Simulation summary

Q: What does PET-OMAD-S (machine-learned potential) give for Ga4Sb3Bi (space group P-43m) (+2.4% biaxial strain parallel to (001))?
A: The cell volume per atom is 29.9 Å^3/atom.

Task: estimate the DFT (PBEsol) result for fcc cobalt (at 10 gigapascals).
Answer: average DOS within approximately ±0.2 eV of the Fermi level 1.104 states/eV per atom, average Fermi velocity 3.837 10⁵ m/s, degree of spin polarisation around EF -71.73 %, highest spin magnetic moment among all atomic sites 1.652 μB, direction-averaged Drude plasma frequency 7.617 eV and directionally averaged resistivity–mean free path product 4.384 10⁻¹⁶ Ω m²
Measurements on Co (P63/mmc) find a product of resistivity and mean free path of 12.2 10⁻¹⁶ Ω m² (film, by Fuchs' model, Fuchs-Sondheimer fit of resistivity against thickness). Measurements on Co (P63/mmc) at ambient pressure find a plasma energy of 3.97 eV (Drude fit by eye to infrared optical constants). Measurements on Co (cubic close-packed (fcc), nanocrystalline, Fm-3m) find an ordered moment of 1.8 μB (film, 21.6 nm, for Co, 300 K, SQUID magnetometry).

Q: What does DFT-LDA give for BaFe2Te3 (space group Cmcm) (remark: doubtful)?
A: The E_f is -0.45 eV per atom.

Q: What does r2SCAN meta-GGA give for SrCaHg4Bi4 (space group P2/m) (remark: doubtful: it includes the strain energy of another functional's geometry)?
A: The E_f is -0.34 eV per atom.

Q: What does DFT (PBE) give for Zn2STe (space group R3m) (+1.6% biaxial strain in the (0001) plane)?
A: The computed band gap Eg is 0.41 eV.
Measurements on unstrained ZnS0.5Te0.5 (alloy) find a band gap of 2.36 eV.

Task: estimate the PET-MAD-S 1.6 (machine-learned potential) result for wurtzite mercury sulfide.
Answer: cell volume per atom 26.2 Å^3/atom
Measurements on HgS (F-43m) find a volume of 25.05 Å³/atom (diffraction).

Q: What does DFT (PBE) give for PtCu2 (space group P-3m1) (+0.5% biaxial strain parallel to (0001))?
A: The cell volume per atom is 13.5 Å^3/atom.

Q: What does DFT (PBE) give for HfZr3O8 (space group Amm2) (remark: doubtful)?
A: The hole conductivity effective mass (directional harmonic mean) is 1.536 m0.